First-principles data

Compound; Symmetry; Theory; Remark; Result; experiment
ordered Cd0.5Zn0.5S; No. 26; HSE; -; "calculated smallest direct gap 2.66 eV; calculated E_gap with SO coupling 2.65 eV"; -
Cu3BSe3; No. 62; HSE06+D3; -; "calculated smallest direct gap 0.70 eV; calculated E_gap with SO coupling 0.66 eV; crystal density 5.88 g cm⁻³; decomposition energy (negative if stable) 103 meV/atom"; -
V2Ta3AgO13; No. 167; HSE; -; calculated smallest direct gap 3.68 eV; -
HfLuRb2O3N; No. 62; HSE; -; calculated smallest direct gap 3.91 eV; -
GaIn3GeTe4; No. 205; HSE; -; calculated smallest direct gap 1.16 eV; -
CH3NH3TlGe2Cl6; P1; HSE; -; calculated smallest direct gap 4.02 eV; -
Zr2RbN3; No. 164; HSE; -; "calculated smallest direct gap 3.16 eV; calculated E_gap with SO coupling 2.47 eV"; -
kotoite (Mg3B2O6); -; r²SCAN; -; calculated smallest direct gap 6.56 eV; -
Al4In2O9; No. 165; HSE; -; calculated smallest direct gap 5.15 eV; -
Al6Sr4O13; No. 217; HSE; -; calculated smallest direct gap 4.91 eV; -
PtBa3O4; No. 12; HSEsol; -; "calculated smallest direct gap 1.45 eV; calculated E_gap with SO coupling 1.31 eV; crystal density 7.78 g cm⁻³; decomposition energy (negative if stable) -3 meV/atom"; -
In2MgSe4; No. 82; HSE; -; "calculated smallest direct gap 2.33 eV; crystal density 4.66 g cm⁻³; decomposition energy (negative if stable) -15 meV/atom"; -
V2TeO7; No. 19; HSE; -; "calculated smallest direct gap 4.20 eV; calculated E_gap with SO coupling 4.10 eV"; -
(C3AsN3F8)3(C3AsN3IF7); P1; HSE06+D3; -; "calculated smallest direct gap 4.31 eV; calculated E_gap with SO coupling 4.08 eV; crystal density 2.56 g cm⁻³; decomposition energy (negative if stable) 153 meV/atom"; -
InTbSe2; No. 166; HSE; 4f levels left out; "calculated smallest direct gap 2.04 eV; calculated E_gap with SO coupling 1.21 eV"; -
WBi2O6; No. 12; HSE; -; "calculated smallest direct gap 3.33 eV; calculated E_gap with SO coupling 3.07 eV"; -
WO6Se; No. 14; HSE06+D3; -; "calculated smallest direct gap 4.05 eV; calculated E_gap with SO coupling 4.03 eV; crystal density 5.32 g cm⁻³; decomposition energy (negative if stable) 86 meV/atom"; -
KHg2AlS4; I-42m; HSE; -; "calculated smallest direct gap 1.00 eV; calculated E_gap with SO coupling 0.86 eV"; -
W2Li2O7; No. 14; r²SCAN; -; calculated smallest direct gap 3.26 eV; W2Li2O7 (P-1): band gap 4.03 eV (powder, UV-Vis diffuse reflectance)
Cs2SrBr4; Cmce; HSE; -; calculated smallest direct gap 5.48 eV; -
LiVO3; P21/c; r2SCANh; -; "calculated smallest direct gap 4.43 eV; crystal density 3.00 g cm⁻³; decomposition energy (negative if stable) -7 meV/atom"; LiVO3 (C2/c): band gap 3.1 eV (powder, 295 K, diffuse reflectance), density 3.005 g/cm³ (single crystal, Archimedes)
ordered Hg0.75Cd0.25Se; No. 31; HSE; -; "calculated smallest direct gap 0.29 eV; calculated E_gap with SO coupling 0.17 eV"; -
AlCsTe2; No. 122; HSE; -; "calculated smallest direct gap 2.99 eV; calculated E_gap with SO coupling 2.82 eV"; -
Ag3SbSe2S2; C2; HSE; -; "calculated smallest direct gap 1.08 eV; calculated E_gap with SO coupling 1.07 eV"; -
ZnLa2BaTe5; No. 140; HSE; -; "calculated smallest direct gap 0.76 eV; calculated E_gap with SO coupling 0.71 eV; crystal density 6.19 g cm⁻³; decomposition energy (negative if stable) 54 meV/atom"; -
cubic WAg2O4; -; HSE; -; "calculated smallest direct gap 3.30 eV; calculated E_gap with SO coupling 3.21 eV"; band gap 3.21 eV (powder, diffuse reflectance)
LaI2Cl; No. 63; r2SCAN+rVV10; -; calculated smallest direct gap 2.93 eV; -
SeS2; No. 5; HSE; -; calculated smallest direct gap 2.71 eV; -
HgZrB2O6; No. 148; HSE; -; "calculated smallest direct gap 4.84 eV; calculated E_gap with SO coupling 4.07 eV"; -
Ga8Gd16O35; No. 1; HSE; -; "calculated smallest direct gap 3.44 eV; calculated E_gap with SO coupling 3.33 eV"; -
InPO4; Imma; HSE; -; calculated smallest direct gap 5.17 eV; -
Al3O7P; No. 5; HSE; -; calculated smallest direct gap 6.37 eV; -